When La$_{3}$Rh$_{4}$Ge$_{4}$ [Immm, No. 71] is calculated with DFT (PBEsol), the frequency shift per unit pressure of the highest Gamma-point phonon is 4.21 cm⁻¹ per GPa, the Grüneisen constant of the highest-wavenumber vibration at the Brillouin zone centre is 1.96, the pressure derivative of the highest Raman-active phonon frequency is 4.21 cm⁻¹ per GPa, the lowest mode Grüneisen parameter among Γ-point phonons above 50 cm⁻¹ is 1.09, the hydrostatic bulk modulus is 121 GPa and the maximum zone-center phonon frequency without the nonanalytic correction is 259 cm⁻¹.
When AlGeTe [R-3m] is calculated with r²SCAN+rVV10, the frequency shift per unit pressure of the highest Gamma-point phonon is 7.05 cm⁻¹ per GPa, the Grüneisen constant of the highest-wavenumber vibration at the Brillouin zone centre is 0.50, the pressure derivative of the highest Raman-active phonon frequency is 7.05 cm⁻¹ per GPa, the lowest mode Grüneisen parameter among Γ-point phonons above 50 cm⁻¹ is -0.41, the hydrostatic bulk modulus is 29 GPa and the maximum zone-center phonon frequency without the nonanalytic correction is 405 cm⁻¹.
We ran DFT (r2SCAN) on sodalite-type tetracalcium trialuminate and found that its frequency shift per unit pressure of the highest Gamma-point phonon is 6.03 cm⁻¹ per GPa, its Grüneisen constant of the highest-wavenumber vibration at the Brillouin zone centre is 0.70, its pressure derivative of the highest Raman-active phonon frequency is 5.44 cm⁻¹ per GPa, its lowest mode Grüneisen parameter among Γ-point phonons above 50 cm⁻¹ is -9.93, its hydrostatic bulk modulus is 101 GPa and its maximum zone-center phonon frequency without the nonanalytic correction is 868 cm⁻¹.
We ran DFT (r2SCAN) on Sc$_{6}$N$_{5}$ [C2/m, No. 12] and found that its frequency shift per unit pressure of the highest Gamma-point phonon is 3.77 cm⁻¹ per GPa, its Grüneisen constant of the highest-wavenumber vibration at the Brillouin zone centre is 1.09, its pressure derivative of the highest Raman-active phonon frequency is 3.78 cm⁻¹ per GPa, its lowest mode Grüneisen parameter among Γ-point phonons above 50 cm⁻¹ is 1.09, its hydrostatic bulk modulus is 174 GPa and its maximum zone-center phonon frequency without the nonanalytic correction is 601 cm⁻¹.
When WGeAs [C2/m, No. 12] is calculated with DFT (PBEsol), the frequency shift per unit pressure of the highest Gamma-point phonon is 3.33 cm⁻¹ per GPa, the Grüneisen constant of the highest-wavenumber vibration at the Brillouin zone centre is 1.83, the pressure derivative of the highest Raman-active phonon frequency is 3.33 cm⁻¹ per GPa, the lowest mode Grüneisen parameter among Γ-point phonons above 50 cm⁻¹ is 0.54, the hydrostatic bulk modulus is 164 GPa and the maximum zone-center phonon frequency without the nonanalytic correction is 299 cm⁻¹.
We ran DFT (r2SCAN) on BaPt$_{5}$Ge$_{2}$ [Pnma, No. 62] and found that its frequency shift per unit pressure of the highest Gamma-point phonon is 1.99 cm⁻¹ per GPa, its Grüneisen constant of the highest-wavenumber vibration at the Brillouin zone centre is 0.84, its pressure derivative of the highest Raman-active phonon frequency is 1.98 cm⁻¹ per GPa, its hydrostatic bulk modulus is 112 GPa, its maximum zone-center phonon frequency without the nonanalytic correction is 267 cm⁻¹ and its increase in Raman shift of the highest-energy Raman-allowed mode under a linear compression of 1% is 6.67 cm⁻¹.
When Ba$_{3}$Cr$_{2}$S$_{6}$ [R$\bar{3}$c, No. 167] is calculated with DFT (r2SCAN), the frequency shift per unit pressure of the highest Gamma-point phonon is 5.08 cm⁻¹ per GPa, the Grüneisen constant of the highest-wavenumber vibration at the Brillouin zone centre is 0.91, the pressure derivative of the highest Raman-active phonon frequency is 5.08 cm⁻¹ per GPa, the lowest mode Grüneisen parameter among Γ-point phonons above 50 cm⁻¹ is 0.64, the hydrostatic bulk modulus is 58 GPa and the maximum zone-center phonon frequency without the nonanalytic correction is 325 cm⁻¹.
When SbSiTe3 [R-3] is calculated with DFT (PBEsol), the frequency shift per unit pressure of the highest Gamma-point phonon is 1.89 cm⁻¹ per GPa, the Grüneisen constant of the highest-wavenumber vibration at the Brillouin zone centre is 0.08, the pressure derivative of the highest Raman-active phonon frequency is 1.89 cm⁻¹ per GPa, the lowest mode Grüneisen parameter among Γ-point phonons above 50 cm⁻¹ is 0.03, the hydrostatic bulk modulus is 20 GPa and the maximum zone-center phonon frequency without the nonanalytic correction is 489 cm⁻¹.
We ran DFT (r2SCAN) on Mg$_{2}$ZnO$_{3}$ [Immm, No. 71] and found that its frequency shift per unit pressure of the highest Gamma-point phonon is 3.54 cm⁻¹ per GPa, its Grüneisen constant of the highest-wavenumber vibration at the Brillouin zone centre is 1.23, its pressure derivative of the highest Raman-active phonon frequency is 3.54 cm⁻¹ per GPa, its lowest mode Grüneisen parameter among Γ-point phonons above 50 cm⁻¹ is 1.22, its hydrostatic bulk modulus is 175 GPa and its maximum zone-center phonon frequency without the nonanalytic correction is 505 cm⁻¹.
We ran DFT (r2SCAN) on roquesite (copper indium sulfide) and found that its frequency shift per unit pressure of the highest Gamma-point phonon is 6.81 cm⁻¹ per GPa, its Grüneisen constant of the highest-wavenumber vibration at the Brillouin zone centre is 1.57, its pressure derivative of the highest Raman-active phonon frequency is 6.81 cm⁻¹ per GPa, its lowest mode Grüneisen parameter among Γ-point phonons above 50 cm⁻¹ is -0.65, its hydrostatic bulk modulus is 74 GPa and its maximum zone-center phonon frequency without the nonanalytic correction is 320 cm⁻¹. Experimentally, CuInS2 (I-42d) has a highest zone-centre phonon of 328 cm⁻¹ (infrared spectroscopy).
We ran DFT (r2SCAN) on NbCuSi$_{2}$ [P4/nmm, No. 129] and found that its frequency shift per unit pressure of the highest Gamma-point phonon is 3.38 cm⁻¹ per GPa, its Grüneisen constant of the highest-wavenumber vibration at the Brillouin zone centre is 1.52, its pressure derivative of the highest Raman-active phonon frequency is 3.70 cm⁻¹ per GPa, its lowest mode Grüneisen parameter among Γ-point phonons above 50 cm⁻¹ is 1.10, its hydrostatic bulk modulus is 172 GPa and its maximum zone-center phonon frequency without the nonanalytic correction is 382 cm⁻¹.
We ran DFT (PBEsol) on CeOs$_{2}$Si$_{2}$ [I4/mmm, No. 139] and found that its frequency shift per unit pressure of the highest Gamma-point phonon is 5.95 cm⁻¹ per GPa, its Grüneisen constant of the highest-wavenumber vibration at the Brillouin zone centre is 2.62, its pressure derivative of the highest Raman-active phonon frequency is 5.95 cm⁻¹ per GPa, its lowest mode Grüneisen parameter among Γ-point phonons above 50 cm⁻¹ is 0.87, its hydrostatic bulk modulus is 180 GPa and its maximum zone-center phonon frequency without the nonanalytic correction is 409 cm⁻¹.
We ran DFT (r2SCAN) on Sc$_{5}$Zr$_{3}$N$_{8}$ [R$\bar{3}$m, No. 166] and found that its frequency shift per unit pressure of the highest Gamma-point phonon is 3.56 cm⁻¹ per GPa, its Grüneisen constant of the highest-wavenumber vibration at the Brillouin zone centre is 1.35, its pressure derivative of the highest Raman-active phonon frequency is 3.56 cm⁻¹ per GPa, its lowest mode Grüneisen parameter among Γ-point phonons above 50 cm⁻¹ is 1.16 and its hydrostatic bulk modulus is 231 GPa.